DFT results

PET-MAD-S 1.6 (machine-learned potential) run on MgB2 (space group Cmmm) finished: volume per atom = 9.4 A^3/atom; vs experimental value: MgB2 (P6/mmm): volume 9.68 Å³/atom (diffraction)